First-principles data

At the r²SCAN level, GePoO4 (space group I41/amd) shows a highest Γ-point phonon frequency without LO–TO splitting of 837 cm^-1, a Raman shift of the strongest line from 700 to 1400 cm⁻¹ of 814 cm^-1, a Raman efficiency of the most intense line between 700 and 1400 cm⁻¹ of 123.0 10⁻⁹ per cm and steradian, a total Raman scattering efficiency in the 700–1400 cm⁻¹ range (excluding LO modes) of 190.2 10⁻⁹ per cm and steradian and a Raman area ratio A_peak/A_total (strongest peak within 700–1400 cm⁻¹ over full spectrum) of 14 %.
At the r²SCAN level, hexagonal cesium magnesium chloride (space group P63/mmc, No. 194) shows a highest Γ-point phonon frequency without LO–TO splitting of 383 cm^-1, a Raman shift of the most intense peak of 254 cm^-1, an absolute Raman efficiency of the dominant line at wavenumbers greater than 50 cm⁻¹ of 45.4 10⁻⁹ per cm and steradian, a total Raman scattering efficiency above 50 cm⁻¹ (excluding LO modes) of 92.0 10⁻⁹ per cm and steradian and a strongest-peak-to-total Raman area ratio A_peak/A_total of 49 %.
At the r2SCAN+rVV10 level, BiO4Pa (space group R-3m, No. 166) shows a highest Γ-point phonon frequency without LO–TO splitting of 591 cm^-1, a Raman shift of the strongest line from 120 to 400 cm⁻¹ of 370 cm^-1, a Raman efficiency of the most intense line between 120 and 400 cm⁻¹ of 64.6 10⁻⁹ per cm and steradian, a total Raman scattering efficiency in the 120–400 cm⁻¹ range (excluding LO modes) of 64.6 10⁻⁹ per cm and steradian and a Raman area ratio A_peak/A_total (strongest peak within 120–400 cm⁻¹ over full spectrum) of 5 %.
At the r²SCAN level, Ta4N5 (space group I4/m) shows a highest Γ-point phonon frequency without LO–TO splitting of 692 cm^-1, a wavenumber of the softest optical phonon of 107 cm^-1 and a root-mean-square vibrational frequency of 423 cm^-1.
According to r²SCAN, LiNbSi2 (space group I4/mmm, No. 139) has a highest Γ-point phonon frequency without LO–TO splitting of 532 cm^-1, a wavenumber of the softest optical phonon of 165 cm^-1 and a root-mean-square vibrational frequency of 303 cm^-1.
According to r²SCAN, K3AlAs2O6 (space group P-3m1) has a highest Γ-point phonon frequency without LO–TO splitting of 852 cm^-1, a Raman shift of the strongest line from 120 to 400 cm⁻¹ of 385 cm^-1, a Raman efficiency of the most intense line between 120 and 400 cm⁻¹ of 61.6 10⁻⁹ per cm and steradian, a total Raman scattering efficiency in the 120–400 cm⁻¹ range (excluding LO modes) of 114.0 10⁻⁹ per cm and steradian and a Raman area ratio A_peak/A_total (strongest peak within 120–400 cm⁻¹ over full spectrum) of 22 %.
According to r²SCAN, CF4La2N2 (space group R-3m, No. 166) has a highest Γ-point phonon frequency without LO–TO splitting of 2097 cm^-1, a Raman shift of the strongest line from 120 to 400 cm⁻¹ of 168 cm^-1, a Raman efficiency of the most intense line between 120 and 400 cm⁻¹ of 411.5 10⁻⁹ per cm and steradian, a total Raman scattering efficiency in the 120–400 cm⁻¹ range (excluding LO modes) of 517.8 10⁻⁹ per cm and steradian and a Raman area ratio A_peak/A_total (strongest peak within 120–400 cm⁻¹ over full spectrum) of 58 %.
As measured, K2Ca(CO3)2 (R-3m) has a highest zone-centre phonon of 1401 cm⁻¹ (Raman spectroscopy). At the r²SCAN level, K2Ca(CO3)2 (space group R-3m) shows a highest Γ-point phonon frequency without LO–TO splitting of 1432 cm^-1, a Raman shift of the strongest line from 120 to 400 cm⁻¹ of 227 cm^-1, a Raman efficiency of the most intense line between 120 and 400 cm⁻¹ of 34.0 10⁻⁹ per cm and steradian, a total Raman scattering efficiency in the 120–400 cm⁻¹ range (excluding LO modes) of 57.9 10⁻⁹ per cm and steradian and a Raman area ratio A_peak/A_total (strongest peak within 120–400 cm⁻¹ over full spectrum) of 15 %.
At the r²SCAN level, TaH2 (space group R3m) shows a highest Γ-point phonon frequency without LO–TO splitting of 1568 cm^-1, a wavenumber of the softest optical phonon of 99 cm^-1 and a frequency ω for in-phase motion of hydrogen and its periodic copies of 1252 cm^-1.
According to r²SCAN, C2CoNaO6 (space group R-3c, No. 167) has a highest Γ-point phonon frequency without LO–TO splitting of 1437 cm^-1, a frequency ω of the phonon with the highest infrared intensity of 1377 cm^-1, a strongest IR peak intensity normalized to the sum of all IR intensities of 86 %, an integrated intensity of the strongest infrared band of 8115 km/mol per formula unit and a ΣI_IR/V (all modes) of 97.46 km/mol per Å³.
At the r²SCAN level, B2CaO6Sn (space group R-3, No. 148) shows a highest Γ-point phonon frequency without LO–TO splitting of 1241 cm^-1, a Raman shift of the strongest line from 120 to 400 cm⁻¹ of 385 cm^-1, a Raman efficiency of the most intense line between 120 and 400 cm⁻¹ of 18.0 10⁻⁹ per cm and steradian, a total Raman scattering efficiency in the 120–400 cm⁻¹ range (excluding LO modes) of 30.2 10⁻⁹ per cm and steradian and a Raman area ratio A_peak/A_total (strongest peak within 120–400 cm⁻¹ over full spectrum) of 11 %.
According to r²SCAN, sodium lanthanum oxide (space group R-3m, No. 166) has a highest Γ-point phonon frequency without LO–TO splitting of 425 cm^-1, a Raman shift of the strongest line from 120 to 400 cm⁻¹ of 288 cm^-1, a Raman efficiency of the most intense line between 120 and 400 cm⁻¹ of 300.7 10⁻⁹ per cm and steradian, a total Raman scattering efficiency in the 120–400 cm⁻¹ range (excluding LO modes) of 300.7 10⁻⁹ per cm and steradian and a Raman area ratio A_peak/A_total (strongest peak within 120–400 cm⁻¹ over full spectrum) of 93 %.
In the lab, BaCO3 (Pnma) shows a highest zone-centre phonon of 1520 cm⁻¹ (unpolarised Raman). According to r²SCAN, barium carbonate (space group Pmmn, No. 59) has a highest Γ-point phonon frequency without LO–TO splitting of 1450 cm^-1, a Raman shift of the strongest line from 120 to 400 cm⁻¹ of 152 cm^-1, a Raman efficiency of the most intense line between 120 and 400 cm⁻¹ of 111.1 10⁻⁹ per cm and steradian, a total Raman scattering efficiency in the 120–400 cm⁻¹ range (excluding LO modes) of 133.0 10⁻⁹ per cm and steradian and a Raman area ratio A_peak/A_total (strongest peak within 120–400 cm⁻¹ over full spectrum) of 53 %.
According to r2SCAN+rVV10, Cs2F2H2Sr (space group I4/mmm, No. 139) has a highest Γ-point phonon frequency without LO–TO splitting of 1210 cm^-1, a strongest IR peak intensity normalized to the sum of all IR intensities of 35 %, an integrated intensity of the strongest infrared band of 2158 km/mol per formula unit and a ΣI_IR/V (all modes) of 37.14 km/mol per Å³.
At the r²SCAN level, CuH2Ti2 (space group I4/mmm, No. 139) shows a highest Γ-point phonon frequency without LO–TO splitting of 1353 cm^-1, a wavenumber of the softest optical phonon of 158 cm^-1 and a H Einstein frequency (other atoms held fixed) of 1248 cm^-1.
According to r²SCAN, BaClN3 (space group I-4m2, No. 119) has a highest Γ-point phonon frequency without LO–TO splitting of 2160 cm^-1, a Raman shift of the strongest line from 120 to 400 cm⁻¹ of 260 cm^-1, a Raman efficiency of the most intense line between 120 and 400 cm⁻¹ of 219.1 10⁻⁹ per cm and steradian, a total Raman scattering efficiency in the 120–400 cm⁻¹ range (excluding LO modes) of 239.9 10⁻⁹ per cm and steradian and a Raman area ratio A_peak/A_total (strongest peak within 120–400 cm⁻¹ over full spectrum) of 37 %.
At the r²SCAN level, As2Ca4Ga2S3 (space group R3m, No. 160) shows a highest Γ-point phonon frequency without LO–TO splitting of 328 cm^-1, a frequency ω of the phonon with the highest infrared intensity of 229 cm^-1, a strongest IR peak intensity normalized to the sum of all IR intensities of 32 %, an integrated intensity of the strongest infrared band of 1488 km/mol per formula unit and a ΣI_IR/V (all modes) of 18.15 km/mol per Å³.
At the r²SCAN level, O6Rb2SrTe2 (space group P-3, No. 147) shows a highest Γ-point phonon frequency without LO–TO splitting of 742 cm^-1, a frequency ω of the phonon with the highest infrared intensity of 688 cm^-1, a strongest IR peak intensity normalized to the sum of all IR intensities of 55 %, an integrated intensity of the strongest infrared band of 2157 km/mol per formula unit and a ΣI_IR/V (all modes) of 16.20 km/mol per Å³.
According to r2SCAN+rVV10, As2Mg2Sr (space group P-3m1, No. 164) has a highest Γ-point phonon frequency without LO–TO splitting of 276 cm^-1, an absolute Raman efficiency of the dominant line at wavenumbers greater than 50 cm⁻¹ of 425.1 10⁻⁹ per cm and steradian, a total Raman scattering efficiency above 50 cm⁻¹ (excluding LO modes) of 1057.1 10⁻⁹ per cm and steradian and a strongest-peak-to-total Raman area ratio A_peak/A_total of 40 %.
According to r²SCAN, H6Mn2Y (space group F-43m, No. 216) has a highest Γ-point phonon frequency without LO–TO splitting of 1764 cm^-1, a wavenumber of the softest optical phonon of 120 cm^-1 and a frequency ω for in-phase motion of hydrogen and its periodic copies of 1161 cm^-1.
At the r2SCAN+rVV10 level, Li2ZrTeO6 (space group R3) shows a highest Γ-point phonon frequency without LO–TO splitting of 814 cm^-1, a Raman shift of the strongest line from 120 to 400 cm⁻¹ of 368 cm^-1, a Raman efficiency of the most intense line between 120 and 400 cm⁻¹ of 118.8 10⁻⁹ per cm and steradian, a total Raman scattering efficiency in the 120–400 cm⁻¹ range (excluding LO modes) of 201.8 10⁻⁹ per cm and steradian and a Raman area ratio A_peak/A_total (strongest peak within 120–400 cm⁻¹ over full spectrum) of 18 %.
At the r2SCAN+rVV10 level, Cl3Li (space group Pnma, No. 62) shows a highest Γ-point phonon frequency without LO–TO splitting of 477 cm^-1.
At the r²SCAN level, B2NTi2 (space group P63/mmc, No. 194) shows a highest Γ-point phonon frequency without LO–TO splitting of 938 cm^-1, a wavenumber of the softest optical phonon of 98 cm^-1 and a root-mean-square vibrational frequency of 498 cm^-1.
At the r²SCAN level, NaLaTi2O6 (space group R3) shows a highest Γ-point phonon frequency without LO–TO splitting of 831 cm^-1, a Raman shift of the strongest line from 120 to 400 cm⁻¹ of 202 cm^-1, a Raman efficiency of the most intense line between 120 and 400 cm⁻¹ of 1593.5 10⁻⁹ per cm and steradian, a total Raman scattering efficiency in the 120–400 cm⁻¹ range (excluding LO modes) of 5048.8 10⁻⁹ per cm and steradian and a Raman area ratio A_peak/A_total (strongest peak within 120–400 cm⁻¹ over full spectrum) of 20 %.